Simulation summary

With DFT (LDA), we obtain for MgVIr4Ga2 (space group P4/mmm) a volume of 13.5 Å³/atom.
Calculations on InAlSe2 (space group R-3m) with TM yield a volume of 22.8 Å³/atom.
Calculations on BaRb$_{2}$S$_{4}$Zn$_{2}$ (space group P$\bar{1}$, triclinic) (P$\bar{1}$ configuration, 50% heteroatomic pairs) with sX-LDA yield a calculated band gap of 2.41 eV.
With DFT-r2SCAN, we obtain for CrFeW (space group Imma, orthorhombic) an energy of formation of 0.29 eV/atom.
With DFT-PBEsol, we obtain for ordered CaI$_{1.5}$Br$_{0.5}$ (space group P$\bar{3}$m1, trigonal) an energy of formation of -1.65 eV/atom.
Experiment gives Cu2HgSiTe4 (I-42m) a = 6.092, c = 11.831 Å (tetragonal) and a density of 6.551 g/cm³ (stannite, 300 K, X-ray). With DFT-HSE06, we obtain for stannite Cu$_{2}$HgSiTe$_{4}$ (space group I$\bar{4}$2m, tetragonal) a lattice constant a of 6.152 Å, a lattice constant c of 11.92 Å, a density of 6.378 g/cm³, a mean distance to the nearest neighbour of 2.590 Å, a shortest distance from Te to its first shell of neighbours of 2.539 Å and a longest distance from Te to its first shell of neighbours of 2.847 Å.
With DFT-PBEsol, we obtain for MoO$_{6}$V$_{2}$ (space group P$\bar{3}$1m, trigonal) (under biaxial strain of +3.6% in the (0001) plane, other dimensions fixed) a net moment of 0.44 μB/atom.
Calculations on Ag$_{2}$In$_{2}$Y (space group I4/mmm, tetragonal) with DFT (LDA) yield an energy of formation of -0.27 eV/atom.
Experiment gives unstrained Pd3Sn (Pm-3m) a volume of 15.61 Å³/atom (diffraction). With DFT (LDA), we obtain for L12 Pd$_{3}$Sn (biaxially strained by -3% in the (001) plane) a volume of 14.9 Å³/atom.
Experiment gives unstrained TbTe (Fm-3m) a volume of 28.40 Å³/atom (diffraction). With MACE-MPA-0 (machine-learned potential), we obtain for NaCl-type TbTe (biaxially strained by -1% in the (110) plane) a volume of 29.2 Å³/atom.
Calculations on FNbO$_{3}$Tl$_{2}$ (space group I4mm, tetragonal) (uniaxial [100] strain of -1.5%) with LAK yield a volume of 17.5 Å³/atom.
With PBEsol+D3(BJ), we obtain for a 2D sheet of Ga$_{3}$Hg$_{3}$Se$_{4}$Te$_{2}$ a density of states within about 0.2 eV of the Fermi level of 0.265 states/eV per atom.
Calculations on Ir3Ni3Cu (space group Cm) with DFT-PBEsol yield an energy of formation of 0.06 eV/atom.
With PBEsol+D3(BJ), we obtain for C$_{6}$HBr$_{2}$N$_{3}$O$_{6}$ (space group C2, monoclinic) (at 1.5 GPa) (remark: doubtful) a mean electron mass of 3.79 m_e.
Calculations on ordered CBr$_{0.5}$Cl$_{0.5}$ (space group C2/c, monoclinic) with HSE06+D3(BJ) yield a calculated smallest direct gap of 3.938 eV.
With PET-OMAD-S (machine-learned potential), we obtain for Hg5SnSe4Te2 (space group Pmm2) a volume of 25.2 Å³/atom.